Fe6AlSi5 (Immm), (001) surface, 11.7 Å film; DFT (PBEsol); theoretical energy band gap: 0.00 eV
orthorhombic HfNb2P(010) slab (Cmcm, No. 63), 9.8 Å film; HSE06 hybrid DFT; theoretical energy band gap: 0.00 eV
trigonal cesium tin(IV) chloride (P-3m1, No. 164); HSE06 hybrid DFT; theoretical energy band gap: 4.14 eV; vs observed: Cs2SnCl6 (cubic vacancy-ordered double perovskite, Fm-3m): optical gap = 3.97 eV (powder, UV-visible reflectance/absorption)
Pd2AuAg2In2 (C2/m), (100) surface, 13.7 Å film; HSE06 hybrid DFT; theoretical energy band gap: 0.00 eV
monoclinic Sc2Zr2O7(010) slab (C2/m, No. 12), 4.4 Å film; HSE06 hybrid DFT; theoretical energy band gap: 5.08 eV
orthorhombic LiSb3O4Cl2 (Amm2, No. 38); r²SCAN+rVV10; theoretical energy band gap: 2.35 eV
ScHfIr2, thin film exposing the (100) face, about 9 Å thick ({110} on the underlying cubic axes), with Cu for the outermost Ir; HSE06 hybrid DFT; theoretical energy band gap: 0.00 eV
tetragonal Rh2CoAl3 (P4/mmm, No. 123); DFT (PBEsol); theoretical energy band gap: 0.00 eV